Computed values

AlMo$_2$Nb$_2$ in R$\bar{3}$m by r2SCAN meta-GGA => mean energy for a set of vacant lattice sites 2.39 eV
BaRuSn in P4/nmm by r2SCAN+rVV10 => net spin moment 0.00 μB/atom
Ta12HgGa3SnC8 in P3m1 by r2SCAN, for its lowest face => specific surface energy 0.56 J m-2, WF 4.79 eV
Th3P4-type As$_4$Pa$_3$ by r2SCAN meta-GGA => cell volume per atom 22.7 Å^3/atom
(211) Cu$_3$La$_3$Se$_2$Sn$_2$ surface in I2$_1$3 by r2SCAN meta-GGA => surface formation energy 0.83 J m-2
O$_5$S$_2$ in P1 by r2SCAN+rVV10 => self-trapping energy for holes 1.29 eV, self-trapped hole level depth 3.20 eV
CuGaSe$_3$Zn in Cm by HSE06 hybrid DFT => E$_{form}$ -0.70 eV per atom
CoCuAl2 in P4/mmm by r2SCAN meta-GGA => net spin moment 0.00 μB/atom
As$_3$C$_8$CuMo$_6$Ti$_4$ in Aem2 by r2SCAN meta-GGA => cell volume per atom 12.2 Å^3/atom
GeOsS in P2$_1$2$_1$2$_1$ by r2SCAN+rVV10 => bulk modulus B 178 GPa
Ta6RhGa in Pm-3, neutral Ga vacancy, Ga-rich by r2SCAN meta-GGA => E$_{form}$ 3.89 eV
RuSbSrTi$_2$ in P4/nmm by r2SCAN meta-GGA => bulk modulus B 64 GPa
BiNbO4 in P2/c by r2SCAN meta-GGA => cell volume per atom 13.2 Å^3/atom; vs lab value: BiNbO4 (P-1): volume 13.55 Å³/atom (diffraction)
Fr$_5$SbTe$_4$ in P1 by r2SCAN+D4 => net spin moment 0.00 μB/atom
K2Ba3Hf2O5ClF5 in P4mm by r2SCAN+rVV10 => computed E$_g$ 3.68 eV
Ta2CSeS in P3m1 by r2SCAN+rVV10 => E$_{form}$ -1.01 eV per atom
NdO$_9$Ta$_3$ in Pmc2$_1$ by HSE06 hybrid DFT (remark: 4f levels left out) => computed E$_g$ 4.09 eV
Zr5In7Ga5Sn3 in I4/m by r2SCAN meta-GGA => E$_{form}$ -0.32 eV per atom
BiGdO$_3$ in Ama2 by HSE06 hybrid DFT => computed E$_g$ 2.15 eV; vs lab value: BiGdO3 (fluorite-type cubic, Fm-3m): band gap 2.25 eV (powder, UV-Vis diffuse reflectance)
AuNTa$_2$ in P$\bar{3}$m1 by r2SCAN meta-GGA => cell volume per atom 14.6 Å^3/atom
Hg$_3$S$_{16}$W$_8$ in P$\bar{3}$m1 by HSE06 hybrid DFT => computed smallest direct band-gap energy E$_g$,dir 2.27 eV
F$_6$InMo in R$\bar{3}$ by HSE06 hybrid DFT => computed E$_g$ 3.48 eV
Ta26C27 in R-3m by r2SCAN meta-GGA => cell volume per atom 11.3 Å^3/atom
GeSi$_4$U$_3$ in Amm2 by r2SCAN meta-GGA => net spin moment 0.00 μB/atom